* CuIn₂O₄ (Fd3̄m, cubic): GGA-PBEsol (remark: doubtful: a missing or small moment may come from starting with too little spin, or none) DOS near E_F (about ±0.4 eV) 0.629 states/eV per atom
* Fe7Co6Ni (P2/m), +1% biaxial strain in the (001) plane: PET-OMat-S (machine-learned potential) average volume per atom 11.6 Å³ per atom
* TlGaSb₂ (P4/mmm, tetragonal), on the lattice of TlGaBi2: GGA-PBEsol (remark: doubtful) avg. Fermi velocity v_F 8.333 10⁵ m/s
* Al₂NP (R3m, rhombohedral), +0.5% uniaxial strain along [1-100]: LDA wavenumber of the lowest-lying optical phonon at the Brillouin zone centre (negative if imaginary) 153.2 1/cm
* TiNbGe₂Si₂ (C2, monoclinic): GGA-PBEsol heat of formation -0.55 eV per atom
* HfTi₇Si₈ (Pm, monoclinic), -4.5% biaxial strain in the (001) plane: GGA-PBEsol longest center-to-vertex distance in the Ti coordination polyhedron 2.810 Å, strain component in the direction normal to (001) 4.689 %
* HfSnTe₄, sheet: WC calculated band gap 0.00 eV
* Sc₂H₃Br₃ (R32, rhombohedral): SevenNet-0+D3(BJ) (machine-learned potential) B_0 74 GPa
* C (Fd-3m), +1.5% biaxial strain in the (111) plane, other dimensions held: AIREBO (force field) ΔE vs. the undeformed cell 10.62 meV atom⁻¹, mean in-plane stress σ_∥ (positive = tensile) 19.37 GPa
* TlTiOSe (Pmm2, orthorhombic): GGA-PBEsol DOS near E_F (about ±0.2 eV) 0.557 states/eV per atom, avg. Fermi velocity v_F 3.112 10⁵ m/s, spin polarization around the Fermi energy 15.55 %, highest spin moment of any atom 0.149 μ_B
* ilmenite-type MgGeO3 (R-3): r²SCAN+rVV10 calculated minimum vertical band gap 5.015 eV; vs expt.: MgGeO3 (Pbca): optical gap 5.68 eV (polycrystal, 295 K, diffuse reflectance)
* Sn₃GeSi₂N₈ (Pm, monoclinic), -1.5% uniaxial strain along [010]: GGA-PBE ΔE vs. the undeformed cell 3.025 meV atom⁻¹, axial stress under uniaxial loading (tensile positive) -4.573 GPa
* Fe3Li (Pm-3m): LDA magnetic moment per atom 1.30 μ_B/atom
* BiSbI6, sheet: WC electron affinity (EA) 3.74 eV
* Sr2ZnN2 (I4/mmm), -1% biaxial strain in the (001) plane: GGA-PBE average volume per atom 19.1 Å³ per atom; vs expt.: unstrained Sr2ZnN2 (I4/mmm): volume 19.24 Å³/atom (diffraction)
* Mg₂Sb (I4/mmm, tetragonal): vdW-DF2 DOS near E_F (about ±0.2 eV) 0.312 states/eV per atom
* VHfCN (R3m), +2% uniaxial strain along [1-100]: GGA-PBEsol lattice parameter a 3.119 Å, length of lattice vector c 14.86 Å, density 10.29 g/cm^3, nearest-neighbor distance averaged over all atoms 2.136 Å, smallest first-neighbour distance of nitrogen 2.144 Å, longest center-to-vertex distance in the N coordination polyhedron 2.232 Å
* K2AgMnF6 (Fm-3m): PW91 magnetic moment per atom 0.40 μ_B/atom
* Li₈GeO₆ (P6₃cm, hexagonal), +1% uniaxial strain along [1-100]: GGA-PBE hole conductivity effective mass (directional harmonic mean) 2.268 m_0
* MnCoB₄ (Pmm2, orthorhombic): CHGNet 0.3.0 (machine-learned potential) average volume per atom 7.8 Å³ per atom
* CdHF (F4̄3m, cubic): r²SCAN average volume per atom 12.4 Å³ per atom
* AgIn (Imma, orthorhombic): PET-MAD-S 1.6 (machine-learned potential) (remark: doubtful: it relaxed to a cell whose proportions differ from the given one's by over 8%) energy relative to the ordered R3̄m structure 11.76 meV atom⁻¹
* LiCaP (P6̄2m, hexagonal): PET-OMat-S (machine-learned potential) wavenumber of the lowest-lying optical phonon at the Brillouin zone centre (negative if imaginary) 147.2 1/cm
* Rb₂MnTe₂ (Ibam, orthorhombic), -2.25% biaxial strain in the (001) plane, other dimensions held: GGA-PBEsol nearest-neighbor distance averaged over all atoms 3.047 Å, smallest first-neighbour distance of tellurium 2.705 Å, longest center-to-vertex distance in the Te coordination polyhedron 2.705 Å
* HfTaSi₄ (Amm2, orthorhombic): GGA-PBEsol DOS near E_F (about ±0.2 eV) 0.441 states/eV per atom
* ZnHgTe₂ (P4̄m2, tetragonal): PET-MAD-S 1.6 (machine-learned potential) average volume per atom 31.8 Å³ per atom
* L11 PtAg (R-3m): r²SCAN (remark: doubtful: two programs disagree under PBEsol) length of lattice vector c 14.22 Å
* stishovite (silica) (P4₂/mnm, tetragonal), +4.5% uniaxial strain along [110]: GGA-PBE mean electronic dielectric constant ε_∞ 3.439; vs expt.: unstrained SiO2 (amorphous): electronic permittivity 2.13 (293 K, square of refractive index)
* YScInN₃ (P3m1, trigonal), +1.2% shear strain between [11-20] and [0001]: GGA-PBE (remark: without LO-TO splitting) top zone-centre optical mode 573 1/cm
* ZnCu₂P₂ (I4/mmm, tetragonal): GGA-PBEsol wavenumber of the lowest-lying optical phonon at the Brillouin zone centre (negative if imaginary) -58.75 1/cm
* TiTa₇Al₂C₆ (P3m1, trigonal), -1.5% biaxial strain in the (0001) plane, other dimensions held: PET-OMAD-S (machine-learned potential) ΔE vs. the undeformed cell 9.303 meV atom⁻¹, mean in-plane stress σ_∥ (positive = tensile) -8.218 GPa
* Zr₂Nb₆C₃N₅ (P3m1, trigonal), +3% biaxial strain in the (0001) plane: PET-MAD-S 1.6 (machine-learned potential) ΔE vs. the undeformed cell 26.00 meV atom⁻¹, mean in-plane stress σ_∥ (positive = tensile) 11.60 GPa